1. MgZn₃O₄ (#160): HSE06 hybrid DFT calculated band gap E_g 2.9 eV; vs observed: MgZn3O4 (alloy, P63mc): band gap = 3.83 eV (film, optical absorption)